DFT results

With r2SCAN, we obtain for a sheet of GeSc2SeTe3 a theoretical electronic band gap of 0.00 eV.
Calculations on SrTi2SnO6 (P4/mmm) (at 3 GPa) with r2SCAN yield a theoretical electronic band gap of 1.77 eV.
With GFN1-xTB (tight binding), we obtain for B2NP (P-6m2) (at p = 4.5 GPa) (remark: doubtful: it relaxed to a cell whose proportions differ from the given one's by over 8%) a theoretical electronic band gap of 0.00 eV.
Calculations on VP2 (P6/mmm) with PBE yield a theoretical electronic band gap of 0.00 eV.
Calculations on TiSiO4 (P-421m) with PBEsol yield a theoretical electronic band gap of 1.51 eV.
Calculations on moganite (SiO2) (C2/c) (+1% strain applied along the [001] axis) with mBJ yield a theoretical electronic band gap of 8.49 eV. As measured, unstrained SiO2 (amorphous) has a band gap of 8.9 eV (approximate).
Calculations on Y2VPO8 (I-4m2) (-1% equibiaxial strain in (001)) with GLLB-SC yield a theoretical electronic band gap of 4.94 eV.
Calculations on InAl2As3 (P3m1) (-1% equibiaxial strain in (0001)) with GW (G0W0 from LDA) yield a theoretical electronic band gap of 1.18 eV.
Calculations on WMoS4 (P-6m2) (-2% biaxial strain in the (0001) plane) with HSE06 yield a theoretical electronic band gap of 1.41 eV. Measurements on unstrained WMoS4 (alloy, P63/mmc) find a band gap of 1.4 eV (photoluminescence at ambient conditions).
With HSE06, we obtain for ordered PbS0.25Se0.75 (Pmm2) a theoretical electronic band gap of 0.64 eV.
With PBEsol, we obtain for BiSbO4 (Cmmm) (at p = 4 GPa) a theoretical electronic band gap of 0.83 eV.
Calculations on Ga2Al2N3As (P3m1) (+2.4% [0001]/[1-100] shear strain) with PBE yield a theoretical electronic band gap of 0.00 eV.